Simulation summary

crystal  space group  method  result  lab value
CaZrN2  R-3m  hybrid DFT (HSE06)  B (HSE06) 178 GPa; G_HSE06 135 GPa; E (HSE06) 324 GPa  -
In2Se3  R3m, #160  DFT (r2SCAN)  mean atomic volume 28.3 Å3/atom  volume 27.25 Å³/atom (diffraction)
Hg3TlSbTe5  R-3m, #166  r2SCAN+rVV10  ρ 7.53 g/cc; energy relative to competing phases 41 meV atom⁻¹; crystal binding energy relative to isolated atoms 2.14 eV/atom  -
InAcTl2Te4  I-42m, #121  r2SCAN+rVV10  formation energy per atom -0.86 eV/atom  -
(H3O)AlF4  C2/m  r2SCAN+rVV10  magnetic moment 0.00 μ_B/atom  -
ZrYSb  I4/mmm, #139  r2SCAN+rVV10  mean atomic volume 25.1 Å3/atom  -
NiCoLiGe  F-43m, #216  a learned potential, on a structure that the potential relaxed and DFT didn't  MLIP-relaxed volume (no DFT relaxation) 10.95 Å3/atom; MLIP formation energy (MLIP-relaxed structure, no DFT relaxation) -0.310 eV/atom; MLIP energy above competing phases (MLIP-relaxed structure, no DFT relaxation) -3 meV atom⁻¹  -
Fe2NaKSe4  I-4, #82  r2SCAN+rVV10  maximum local magnetic moment 3.48 μB; saturation magnetisation μ_0M_s 0.00 T; energy gain of the FM state over the most stable alternative spin configuration -438 meV per magnetic atom  -